compound, space group, case, measured, method, remark, result
HgCaBaF6, Imm2, -, -, HSE06, doubtful: it includes the strain energy of another functional's geometry, heat of formation -3.16 eV/atom
NbPt, P2/m, -, -, PET-OMat-S (machine-learned potential), -, lowest ω_opt(Γ) (< 0 if imaginary) 86.53 cm⁻¹
Zn2Cd3Se3Te2, Cm, -, -, MACE-MPA-0+D3(BJ) (machine-learned potential), -, cell volume per atom 28.6 Å³ per atom
TiCo4Al3, I4/mmm, -, -, LDA, -, electronic density of states near the Fermi level (within about 0.2 eV) 0.824 states/eV per atom; maximum site-projected spin moment 0.000 Bohr magnetons
BeRbK3As2, R3m, -, -, PBEsol0, -, theoretical min. direct gap 2.150 eV
CuNiTi4, P4/mmm, -, -, HSE06, without LO-TO splitting, highest optical phonon frequency at Γ 325 cm⁻¹
GaNi2V, Fm-3m, -, volume = 12.23 Å³/atom (diffraction), LDA, -, cell volume per atom 11.4 Å³ per atom
Zn7S5Te2, R3m, -, -, HSE03, -, theoretical E_gap 1.01 eV
zinc-blende AlAs, F-43m, -, band gap = 2.2 eV (298 K), rSCAN, -, theoretical E_gap 1.79 eV
Al2Se5, I4/m, -, -, PBEsol, -, elastic tensor component C44 19.99 GPa; highest zone-center phonon frequency of the computed cell 399.4 cm⁻¹; Hill-averaged Poisson ratio 0.158; v_L (polycrystal) 3.617 km/s; aggregate shear-wave velocity V_S 2.305 km/s; elastic Debye temperature θ_D 262.8 K
rock-salt CsF, -, biaxially strained by +1.5% in the (001) plane, -, r2SCAN, -, electron effective mass 0.42 m_e
MgAs2, Pna21, -, -, optPBE-vdW, -, cell volume per atom 27.9 Å³ per atom
Ta4SiC, P2/m, -, -, HISS, -, cell volume per atom 15.7 Å³ per atom
KIrSe2, R-3m, -, -, LDA, -, hole effective mass (harmonic mean over directions) 0.755 m_e
Cu4PdSb, F-43m, pressurized to 8 GPa, -, r2SCAN, -, electronic density of states near the Fermi level (within about 0.2 eV) 0.368 states/eV per atom
AgCoHf4, P4/mmm, -, -, r2SCAN, -, density ρ 12.74 g/cm³; average nearest-neighbor distance 2.886 Å; length of lattice vector a 3.178 Å; c-axis length 11.37 Å; mean distance between the Hf site and its first-shell neighbors 3.048 Å
rock-salt CaO, Fm-3m, +0.8% uniaxial strain along [110], "unstrained CaO (NaCl type, Fm-3m): smallest direct gap = 6.88 eV (single crystal, 2 K, direct gap at X point)", TPSSh, -, theoretical min. direct gap 5.072 eV
hcp Ti, -, -, volume = 17.64 Å³/atom (diffraction), vdW-DF, -, cell volume per atom 17.9 Å³ per atom
FeC2, Immm, -, -, r2SCAN, -, theoretical E_gap 0.00 eV
InTaO4, C2/m, -, InTaO4 (P2/c): volume = 11.98 Å³/atom (diffraction), MACE-MPA-0 (machine-learned potential), -, cell volume per atom 14.8 Å³ per atom
Mo6PtCu, Pm-3, -, -, PET-OMAD-S (machine-learned potential), -, arithmetic mean of the Voigt and Reuss shear moduli 103.4 GPa; Young's modulus (Voigt–Reuss–Hill average) 272.6 GPa; elastic tensor component C11 450.4 GPa; elastic tensor component C12 150.3 GPa; elastic tensor component C44 80.21 GPa; Hill-averaged Poisson ratio 0.319
Cd2SnSiP4, I-4, +2.4% biaxial strain in the (110) plane, -, PBEsol, -, lowest ω_opt(Γ) (< 0 if imaginary) 61.24 cm⁻¹
Ba4AsSe2Cl, P2/m, -, -, LDA, -, theoretical min. direct gap 0.397 eV
VKOBr3Cl, P1, "+1.5% equibiaxial strain in (001), other strain components zero", -, r2SCAN, -, ΔE vs. the undeformed cell 0.625 meV/atom; ⟨σ_∥⟩ (tension positive) 0.232 GPa